We ran PBE+U on CrSO₄F in C2/c and found that its maximum local spin moment is 2.900 Bohr magnetons.
When MgNiCr₄O₈ in F4̄3m (+2.4% biaxial strain in the (111) plane) is calculated with LDA, the maximum local spin moment is 2.696 Bohr magnetons.
When NiPSe3 in R3 (-0.75% biaxial strain in the (0001) plane) is calculated with TASK, the maximum local spin moment is 1.381 Bohr magnetons.
We ran PBEsol on KLaFeBiO₆ in F4̄3m and found that its maximum local spin moment is 2.438 Bohr magnetons.
When Ge₂VAsS₅ in P3m1 is calculated with LDA, the maximum local spin moment is 1.868 Bohr magnetons.
We ran PBE+U on H4CoO2BrCl in Cm and found that its maximum local spin moment is 2.727 Bohr magnetons.
When Y₃Fe₈Ga₃Sn in P6₃mc is calculated with PBE, the maximum local spin moment is 1.980 Bohr magnetons.
We ran r²SCAN on CaCr2SiO6 in C2 and found that its maximum local spin moment is 2.950 Bohr magnetons.
When Lu₂Mn₂O₅ in Pbam is calculated with r²SCAN, the maximum local spin moment is 4.420 Bohr magnetons.
When Mg₂Fe₂SnSb in Pnma is calculated with PBE, the maximum local spin moment is 2.360 Bohr magnetons.
We ran PBE+U on pyrochlore In₂Mn₂O₇ and found that its maximum local spin moment is 3.190 Bohr magnetons.
We ran HSE03 on NaMnO2 in P-1 (+0.5% uniaxial strain along [001]) and found that its maximum local spin moment is 3.299 Bohr magnetons. In experiments on unstrained NaMnO2 (P-1), the ordered moment is 2.92 μB (for Mn, neutron powder diffraction).
When FeNiSi₂O₆ in C2/c is calculated with PBE+U, the maximum local spin moment is 3.750 Bohr magnetons.
When CdMnSSe in R3m is calculated with HSEsol, the maximum local spin moment is 4.404 Bohr magnetons.
We ran PBE on Mn₃S₂Se in I4̄m2 (-1.2% biaxial strain in the (001) plane) (remark: not the ground state) and found that its maximum local spin moment is 4.354 Bohr magnetons, its ΔE vs. the undeformed cell is 1.090 meV atom⁻¹ and its average of the two in-plane principal stresses (tension taken as positive) is -0.510 GPa.
When NiZrO₃ in R3c is calculated with PBEsol, the maximum local spin moment is 1.370 Bohr magnetons.
We ran r²SCAN on CoMn₃O₇ in R3̄ and found that its maximum local spin moment is 2.940 Bohr magnetons.
When Zr₂VRu₃Si₃ in Amm2 (+4.5% uniaxial strain along [001], other dimensions held) is calculated with PBEsol (remark: doubtful), the maximum local spin moment is 0.914 Bohr magnetons.
We ran PBE+U on KScV₂F₁₀ in Pmma and found that its maximum local spin moment is 1.900 Bohr magnetons.
We ran r²SCAN on La₂YMn₂O₇ in Cmcm and found that its maximum local spin moment is 4.100 Bohr magnetons.
When MnPS₃ (manganese phosphorus trisulfide) in C2/m is calculated with LDA, the maximum local spin moment is 3.993 Bohr magnetons. When it is measured, the ordered moment is 4.43 μB (monoclinic layered, antiferromagnetic, for Mn, neutron powder diffraction).
When ZrNbTi2O8 in C222 is calculated with PBE, the maximum local spin moment is 0.239 Bohr magnetons.
We ran PBEsol+U on a 2D form of CrCl₃ (chromium(III) chloride) (+3% biaxial strain in its plane) and found that its maximum local spin moment is 2.876 Bohr magnetons.
When Zr₂MnP₂ in P6₃/mmc is calculated with PBE, the maximum local spin moment is 0.920 Bohr magnetons.